Crystal & Symmetry & System & Method & Ionization potential [eV] & expt. \\
\hline
tetragonal lead(II) sulfide (PbS) & No. 130 & (001) surface plane & r2SCAN+rVV10 & 4.74 & PbS (Fm-3m): ionisation energy 5 eV (photoemission threshold) \\
tetragonal BeSiS3 & No. 111 & (101) surface plane & r2SCAN & 6.48 & - \\
orthorhombic AgSi2P3 & No. 36 & (110) surface plane & r2SCAN+rVV10 & 5.62 & - \\
orthorhombic boron trioxide (B2O3) & No. 41 & (010) surface plane & r2SCAN & 8.96 & - \\
ZnF2 & Pbcn & (110) surface & r2SCAN & 8.52 & - \\
trigonal Cd4TeS3 & No. 156 & (11-20) surface plane & r2SCAN & 5.68 & - \\
ramsdellite titanium dioxide & - & (001) surface plane & r2SCAN & 7.90 & TiO2 (P42/mnm): ionisation energy 7.36 eV (single crystal, (001) face, photoelectron spectroscopy) \\
LiNbO3-type zinc metastannate & - & (11-20) surface plane & r2SCAN & 7.21 & - \\
monoclinic Al4La2Sr6O15 & No. 9 & (010) surface plane & r2SCAN & 2.81 & - \\
chalcopyrite copper aluminum diselenide & - & (110) surface plane & r2SCAN & 5.48 & - \\
monoclinic CdMgCl4 & No. 10 & (001) surface plane & r2SCAN+rVV10 & 8.26 & - \\
sinoite (disilicon dinitride oxide) & - & (110) surface plane & r2SCAN+rVV10 & 6.93 & - \\
triclinic CsI2Cl5 & No. 2 & (010) surface plane & r2SCAN+rVV10 & 6.70 & - \\
hexagonal Nb3TiO6 & No. 182 & (0001) surface plane & r2SCAN & 3.36 & - \\
tetragonal BeZnO2 & No. 122 & (102) surface plane & r2SCAN & 6.64 & - \\
orthorhombic Sr2LiGe3 & No. 70 & (011) surface plane & r2SCAN+rVV10 & 2.83 & - \\
LuGa(BO3)2 & R-3 & (10-14) surface & r2SCAN & 7.04 & - \\
tetragonal AlIn2AgLi2Te6 & No. 122 & (110) surface plane & r2SCAN & 5.73 & - \\
rhombohedral AlZnAsSe & No. 160 & (11-20) surface plane & r2SCAN+rVV10 & 5.79 & - \\
monoclinic ZrBiYPbO6 & No. 13 & (010) surface plane & r2SCAN+rVV10 & 4.78 & - \\
hexagonal Ga3O3N & No. 176 & (21-31) surface plane & r2SCAN & 6.11 & - \\
cubic cesium aluminate (CsAlO2) & No. 227 & (111) surface plane & r2SCAN & 2.96 & - \\
hexagonal NbLiTe2 & No. 194 & (0001) surface plane & r2SCAN & 2.45 & - \\
trigonal caesium sulfide (Cs2S) & No. 164 & (0001) surface plane & r2SCAN+rVV10 & 2.27 & - \\